DFT results

- CASN (CaAlSiN3) (space group #9): vdW-DF2 E_form -1.4 eV atom⁻¹
- carlinite (thallium(I) sulfide): r²SCAN0 cell volume per atom 31 Å3/atom; vs observed: volume 28.91 Å³/atom (diffraction)
- lithium nitrate (LiNO3) (space group #167): r2SCAN meta-GGA atomization energy per atom 3.98 eV atom⁻¹
- ilmenite NaBiO3 (space group R-3): BEEF-vdW E_form -1.2 eV atom⁻¹
- cubic perovskite barium zirconate, at the r²SCAN equilibrium geometry: QSGW calculated minimum direct band gap 6.77 eV; vs observed: smallest direct gap 5.3 eV (cubic perovskite, Gamma-Gamma)
- BiCu3O2(SeO3)2Cl francisite: revPBE cell volume per atom 17 Å3/atom; vs observed: volume 14.73 Å³/atom (diffraction)
- hexagonal ReB2 (space group P63/mmc): GGA-PBEsol E_form -0.5 eV atom⁻¹
- double perovskite Sr2CaWO6 (space group #14): HSE06, corrected for spin-orbit coupling calculated bandgap 4.7 eV; vs observed: band gap 3.51 eV (double perovskite, powder, optical gap quoted from earlier work)